First-principles data

* brucite MgH2O2 (P-3m1), +1% isotropic strain within the (0001) plane: GW (G0W0@LDA) calculated smallest direct gap 7.506 eV
* ScInN2 (P4/mmm), at 3 GPa: HSE calculated smallest direct gap 2.015 eV
* cubic HfPtSi (F-43m), -1.5% isotropic strain within the (111) plane: GGA-PBE calculated smallest direct gap 2.062 eV
* CsAu (Pm-3m), at 1.5 GPa: PBE0 calculated smallest direct gap 2.001 eV
* rhombohedral TiSiC2 (R3m), +2% isotropic strain within the (0001) plane: PBE0 calculated smallest direct gap 3.001 eV
* trigonal ordered Ga0.5Al0.5N (P3m1): PBE+D3(BJ) calculated smallest direct gap 2.917 eV
* tetragonal ordered Sc0.5Al0.5N (P4/nmm): LAK calculated smallest direct gap 0.886 eV
* MgZn3Se4 (I-42m): HSE06@PBE calculated smallest direct gap 2.619 eV
* CuPt-ordered In0.5Al0.5P (R3m): GW (G0W0@PBE) calculated smallest direct gap 2.388 eV [lab value: In0.5Al0.5P (zincblende random alloy, F-43m): smallest direct gap 2.6 eV (film, low-temperature optical absorption)]
* trigonal InCuS2 (P3m1): DFT-LDA (remark: doubtful: the gap is so narrow that the bands may be crossed or inverted) calculated smallest direct gap 0.507 eV [lab value: InCuS2 (I-42d): band gap 1.57 eV]
* tetragonal PbTiO3 (lead titanate) (P4mm), +0.75% isotropic strain within the (001) plane: r2SCAN0 calculated smallest direct gap 4.388 eV
* rhombohedral BGaP2 (R3m): PW91 calculated smallest direct gap 1.149 eV
* trigonal AlBN2 (P3m1): HSE06@PBE calculated smallest direct gap 6.545 eV
* alpha-beryllium oxide, under an applied pressure of 6 GPa: HSE06@PBE calculated smallest direct gap 9.808 eV [lab value: BeO (P63mc) at ambient pressure: band gap 10.6 eV]
* K2Te (Fm-3m), +2% uniaxial strain along [001]: GW (G0W0@PBE) calculated smallest direct gap 3.618 eV
* orthorhombic ordered Sn0.5Si0.5O2 (Cmmm): GW (G0W0@PBE) calculated smallest direct gap 4.145 eV
* tetragonal Ga2AlN3 (I-4m2): rVV10 calculated smallest direct gap 2.387 eV [lab value: Ga2AlN3 (alloy, P63mc): band gap 4.09 eV (film, photoluminescence peak)]
* rhombohedral CaCN2 (calcium cyanamide) (R-3m): HSEsol calculated smallest direct gap 5.490 eV
* ceria (CeO2) (Fm-3m), -1.5% isotropic strain within the (001) plane: MS2 calculated smallest direct gap 2.286 eV [lab value: unstrained CeO2 (cubic fluorite, Fm-3m): smallest direct gap 3.27 eV (powder, UV-vis absorption)]
* rhombohedral lanthanum aluminate, under an applied pressure of 3 GPa: BLYP calculated smallest direct gap 4.041 eV [lab value: LaAlO3 (perovskite, R-3c) at ambient pressure: band gap 5.6 eV]
* rhombohedral LiScS2 (R-3m), under an applied pressure of 2 GPa: HSE calculated smallest direct gap 3.660 eV
* ScGaN2 (P3m1): GW (G0W0@PBE) calculated smallest direct gap 3.204 eV
* RbBiS2 (R-3m): GGA-PBE calculated smallest direct gap 1.740 eV
* trigonal MgZn2O3 (P3m1): GGA-PBE calculated smallest direct gap 1.315 eV [lab value: MgZn2O3 (alloy, P63mc): band gap 3.99 eV (film, optical transmission)]
* rhombohedral CsO3Cl (R3m): DFT-LDA calculated smallest direct gap 5.215 eV
* anatase (titanium dioxide), +2% isotropic strain within the (001) plane: GFN1-xTB (tight binding) calculated smallest direct gap 1.715 eV [lab value: unstrained TiO2 (anatase, I41/amd): smallest direct gap 3.98 eV (experiment quoted from earlier work)]
* rhombohedral barium titanate: GW (G0W0@PBE) calculated smallest direct gap 4.063 eV [lab value: BaTiO3 (tetragonal, P4mm): smallest direct gap 3.13 eV (single crystal, 298 K, from k^2 extrapolation, optical absorption edge)]
* α-AlF3 (R-3c), +3% biaxial strain in the (0001) plane: GW (G0W0@PBE) calculated smallest direct gap 12.28 eV [lab value: unstrained AlF3 (R-3c): band gap 11.0 eV (approximate value)]
* cubic perovskite cesium calcium bromide: r²SCAN calculated smallest direct gap 5.442 eV
* AlSb (aluminum antimonide), +1% isotropic strain within the (001) plane: PBE0 calculated smallest direct gap 2.897 eV [lab value: unstrained AlSb (zincblende, F-43m): smallest direct gap 2.3 eV (295 K, critical point E0, electroreflectance)]
* cubic SrS (strontium sulfide) (Fm-3m), cell parameters taken from CaS: GW (G0W0@PBE) calculated smallest direct gap 3.755 eV [lab value: unstrained SrS (phase not stated): smallest direct gap 4.83 eV (2 K, at X)]
* tetragonal GaAl2N3 (I4/mmm): HSE06@PBE calculated smallest direct gap 4.806 eV [lab value: GaAl2N3 (alloy, P63mc): band gap 4.87 eV (film, optical transmittance and reflectance)]